Task: estimate the HSE06 result for ordered Cd<sub>0.5</sub>Zn<sub>0.5</sub>S<sub>0.5</sub>Se<sub>0.5</sub> (Pmm2).
Answer: calculated minimum direct band gap 2.056 eV
In experiments on Cd0.5Zn0.5S0.5Se0.5 (wurtzite, P63mc), the band gap is 2.45 eV (film, 300 K, optical transmission).

Q: What does PBEsol give for ordered Ga<sub>0.2</sub>Al<sub>0.8</sub>Sb (I-4m2)?
A: The calculated minimum direct band gap is 0.838 eV.
Experiment gives Ga0.2Al0.8Sb (alloy, F-43m) a band gap of 1.49 eV (300 K, cast ingot, p-type 8.6e17 to 2.8e18 cm-3, optical).

Q: What does DSH give for C2H6Cl5TaS (Cmc21)?
A: The calculated minimum direct band gap is 5.124 eV.

Task: estimate the HSE06 result for tetragonal CaTiO3 (I4/mcm) (+1.5% uniaxial strain along [110]).
Answer: calculated minimum direct band gap 3.806 eV, energy difference ΔE with respect to the unstrained lattice 2.254 meV per atom and tension-positive uniaxial stress 4.219 GPa
Experiment gives unstrained CaTiO3 (orthorhombic perovskite, Pnma) a smallest direct gap of 3.5 eV (Gamma-Gamma, approximate).

Q: What does HSEsol give for ordered CuIn<sub>0.5</sub>Ga<sub>0.5</sub>S<sub>2</sub> (I-42m) (at a pressure of 3 GPa)?
A: The calculated minimum direct band gap is 1.510 eV.

Q: What does PBE0 give for F<sub>2</sub>O<sub>6</sub>P<sub>2</sub>Si (P-3) (+0.75% (0001) biaxial strain)?
A: The calculated minimum direct band gap is 9.456 eV.

Q: What does SG4 give for Ba4Bi2S (I4/mmm) (at 3 GPa)?
A: The calculated minimum direct band gap is 0.331 eV.

Q: What does HSE06 give for AgAl<sub>2</sub>CuO<sub>4</sub> (P-6m2)?
A: The calculated minimum direct band gap is 3.579 eV.

Q: What does HSE06 give for F<sub>6</sub>PtTl<sub>2</sub> (P-3m1) (+1.5% uniaxial strain parallel to [1-100])?
A: The calculated minimum direct band gap is 3.950 eV and the median optical transition energy is 8.565 eV.

Q: What does revPBE0 give for BaH<sub>3</sub>Ra<sub>2</sub>Sc<sub>3</sub>Si<sub>3</sub> (R3)?
A: The calculated minimum direct band gap is 2.376 eV.

Q: What does PBEsol0 give for ordered Hg<sub>0.5</sub>Mg<sub>0.5</sub>Se<sub>0.5</sub>Te<sub>0.5</sub> (R3m)?
A: The calculated minimum direct band gap is 1.274 eV.

Q: What does EV93 give for C<sub>4</sub>H<sub>8</sub>N<sub>2</sub>O<sub>2</sub>S (P-1)?
A: The calculated minimum direct band gap is 2.699 eV.